DFT results

Sc2AsSbO8 in Cmmm by r2SCAN → atomic volume 11.2 Å3/atom
Cu2NiSn in R3m by AM05 → DOS within ~0.2 eV of EF 0.419 states/eV per atom
TiMnCo4 in F-43m, +1.5% biaxial strain in the (001) plane by r2SCAN (remark: doubtful) → DOS within ~0.2 eV of EF 0.891 states/eV per atom, degree of spin polarisation around EF -55.16 %, largest atomic spin magnetic moment 3.551 Bohr magnetons
ZnPb2S2Se in C2 by PBEsol → wavenumber of the lowest-lying optical phonon at the Brillouin zone centre (negative if imaginary) 46.03 cm-1
calcium iodide in Pnma by HSE06 → calculated electronic band gap 4.81 eV; vs measured: CaI2 (P-3m1): band gap = 6.0 eV
ordered Cd0.5Zn0.5Te in P-4m2, +3% uniaxial strain along [110], other dimensions held by PBEsol → hole effective mass mh* harmonically averaged over directions 0.144 mₑ, optical transition energy (median) 3.950 eV, ΔE vs. the undeformed cell 4.646 meV/atom, stress along the uniaxial loading direction (positive for tension) 1.747 GPa
Zr6AuSn in Pm-3 by HSE06 → calculated electronic band gap 0.00 eV
BaCdAsF in P4/nmm, +1.5% uniaxial strain along [001] by PBEsol → hole effective mass mh* harmonically averaged over directions 0.340 mₑ, ΔE vs. the undeformed cell 0.674 meV/atom, stress along the uniaxial loading direction (positive for tension) 0.657 GPa
LaFAt2 in R3m by rev-vdW-DF2 → atomic volume 32.7 Å3/atom
Cu2ZnSi2 in C2/m, on the lattice of Ag2ZnSi2 by HSE06 → DOS within ~0.2 eV of EF 0.315 states/eV per atom
ordered Ba0.75Sr0.25TaIr in I4mm by SG4 → DOS within ~0.4 eV of EF 0.864 states/eV per atom
Nb3W4Mo in P4/mmm by PBEsol+DMFT → max. long-lived d moment (PM state) 0.066 Bohr magnetons, largest instantaneous d-shell magnetic moment 1.720 Bohr magnetons, quasiparticle mass enhancement factor m*/mb 1.034
ordered Hf0.25Zr0.75S0.25Te1.75 in P3m1, +0.8% biaxial strain in the (0001) plane by r²SCAN+D3(BJ) → a-axis lattice constant 3.969 angstrom, lattice constant c 26.49 angstrom, ρ 6.329 g/cc, average nearest-neighbor distance ⟨dNN⟩ 2.846 angstrom, shortest Hf nearest-neighbour distance 2.878 angstrom, longest Hf–X distance (X = first-shell neighbor) 2.879 angstrom
Sc6TeO12 in R-3, at 8 GPa by HSE06 → atomic volume 10.9 Å3/atom
UGe2 in Cmmm by r²SCAN+SOC → DOS within ~0.2 eV of EF 0.922 states/eV per atom, largest atomic spin magnetic moment 1.893 Bohr magnetons, largest absolute orbital contribution to an atom's magnetic moment 1.109 Bohr magnetons; vs measured: ordered moment = 1.48 μB (orthorhombic, for U)
VSnS2Se2 in P-3m1, on the lattice of NbSnS2Se2 by rev-vdW-DF2+SOC → DOS within ~0.2 eV of EF 0.306 states/eV per atom, largest atomic spin magnetic moment 1.174 Bohr magnetons, largest absolute orbital contribution to an atom's magnetic moment 0.013 Bohr magnetons
Ta5Al in C2/m by PET-OMat-S (machine-learned potential) → wavenumber of the lowest-lying optical phonon at the Brillouin zone centre (negative if imaginary) 71.46 cm-1
Mg2Cd5STe6 in Cm, -2% uniaxial strain along [010] by r2SCAN → longest Cd–X distance (X = first-shell neighbor) 2.847 angstrom, mean lateral strain ε_lat 0.667 %
C14H12O8S4 in P-1, -1% biaxial strain in the (001) plane by HSE06+D3 → calculated electronic band gap 1.68 eV
BaLaFe2O5 in P4/mmm by PBEsol+SOC → largest atomic spin magnetic moment 3.073 Bohr magnetons, largest absolute orbital contribution to an atom's magnetic moment 0.039 Bohr magnetons
TlCrO2Cl2 in Pmm2, spins alternating (010) planes by rVV10 → net spin moment 0.00 μB/atom
BiSnPS6 in R3 by PBEsol → calculated electronic band gap 0.43 eV
Nb2Mo3Se10 in Cm by r²SCAN+rVV10 → DOS within ~0.4 eV of EF 0.282 states/eV per atom
ordered PbAs0.5P0.5 in Amm2 by r2SCAN → atomic volume 26.5 Å3/atom